DFT results

HfNbTi2C4 in Cmmm by PET-MAD-S 1.6 (machine-learned potential) -> formation energy from the elements -1.0 eV/atom
AlNbO4 in Cmmm by PBEsol -> bulk modulus B 221 GPa
monoclinic AlInGa2P3As in No. 8 by GFN1-xTB (tight binding) -> maximum zone-centre vibrational frequency of the computational cell 417.7 cm-1, mixing enthalpy with respect to Fmm2 In2Ga2P3As and Fmm2 Al2Ga2P3As -72.11 meV per atom
hexagonal KCuSe in No. 194 by PET-OMat-S (machine-learned potential) -> V/N 25 Å³ per atom [observed: volume = 24.06 Å³/atom (diffraction)]
MnRh2Ga in Fm-3m, +1.5% uniaxial strain along [001] by HSEsol -> magnetization M 1.2 μ_B/atom
rhombohedral In2Ga5Sb7 in No. 160 by r2SCAN -> arithmetic mean of the Voigt and Reuss shear moduli 28.93 GPa, E_VRH 72.53 GPa, elastic tensor component C11 90.87 GPa, elastic tensor component C12 29.66 GPa, elastic tensor component C13 25.06 GPa, elastic tensor component C33 100.5 GPa
trigonal NaK2I3 in No. 164 by r2SCAN -> formation energy from the elements -1.7 eV/atom
hexagonal KTlSi in No. 187 by r2SCAN+D4 -> electronic density of states near the Fermi level (within about 0.2 eV) 0.077 states/eV per atom
Ge5Si3 in R3m, +2.4% uniaxial strain along [11-20], other dimensions held by r2SCAN (remark: without LO-TO splitting) -> maximum zone-center phonon frequency (no LO-TO splitting) 404 cm-1
trigonal PdAu2AgIn in No. 156, using the CoAu2AgIn cell parameters by r2SCAN (remark: without LO-TO splitting) -> maximum zone-center phonon frequency (no LO-TO splitting) 186 cm-1
tetragonal Au2MnGeS4 in No. 82 by HISS -> calculated band gap 1.8 eV
Al2B3N4As in Imm2 by HISS -> calculated minimum direct band gap 1.825 eV
HfZrAg in P4/nmm by r2SCAN -> formation energy from the elements 0.0 eV/atom
rhombohedral Pb3ZnSTe3 in No. 160 by r2SCAN -> calculated band gap 0.3 eV
tetragonal B2NP in No. 122 by PET-MAD-S 1.6 (machine-learned potential) -> bulk modulus B 238 GPa
zinc-blende BAs, -1% uniaxial deformation along [001] by r2SCAN -> energy relative to the unstrained structure 1.161 meV per atom, uniaxial stress (tension positive) -2.639 GPa
orthorhombic In4PNSb2 in No. 38 by HSE06 -> electronic density of states near the Fermi level (within about 0.2 eV) 0.172 states/eV per atom
cubic Cr3Si in No. 225, -0.8% uniaxial deformation along [001] by PBEsol -> V/N 11 Å³ per atom [observed: unstrained Cr3Si (Pm-3n): volume = 11.81 Å³/atom (diffraction)]
orthorhombic BaLu2O4 in No. 63 by HSEsol -> calculated band gap 4.3 eV
rhombohedral KTlI2 in No. 160 by HSE06 -> minimum optical phonon frequency ω_min at the Γ point (imaginary modes negative) 35.52 cm-1
tetragonal CsKRb2Mg4P4 in No. 107, under biaxial strain of +2% in the (100) plane by r2SCAN (remark: without LO-TO splitting) -> maximum zone-center phonon frequency (no LO-TO splitting) 335 cm-1
φ-AgIn2, at 2 GPa by HISS -> V/N 22 Å³ per atom [observed: AgIn2 (I4/mcm) at ambient pressure: volume = 22.17 Å³/atom (diffraction)]
rhombohedral MgInAlO4 in No. 160, +3% axial strain along [0001] at fixed cross-section by PET-MAD-S 1.6+D3(BJ) (machine-learned potential) -> energy relative to the unstrained structure 8.544 meV per atom, uniaxial stress (tension positive) 8.014 GPa
tetragonal CsRbCa2AsSb in No. 99 by r2SCAN+D4 -> calculated minimum direct band gap 2.111 eV
rhombohedral Ta5Mo2 in No. 166 by PET-OMat-S (machine-learned potential) -> V/N 17 Å³ per atom
monoclinic Sc3HF2Br3I3 in No. 8 by r2SCAN+D3(BJ) -> formation energy from the elements -2.2 eV/atom
GaBr2I in P-1 by HSE06+D3 (remark: without LO-TO splitting) -> maximum zone-center phonon frequency (no LO-TO splitting) 319 cm-1
trigonal PtSn2S5Se in No. 156 by MACE-MPA-0+D3(BJ) (machine-learned potential) -> bulk modulus B 46 GPa
rhombohedral SrAlB2O6 in No. 148 by PBEsol -> minimum optical phonon frequency ω_min at the Γ point (imaginary modes negative) 105.2 cm-1
orthorhombic TaCoNiCu in No. 47 by r2SCAN+rVV10 -> formation energy from the elements 0.0 eV/atom
orthorhombic PbMg4Se5 in No. 44 by LDA -> effective mass of electrons 0.70 mₑ
orthorhombic Ta2WVC4 in No. 38 by r2SCAN+SOC -> formation energy from the elements -0.2 eV/atom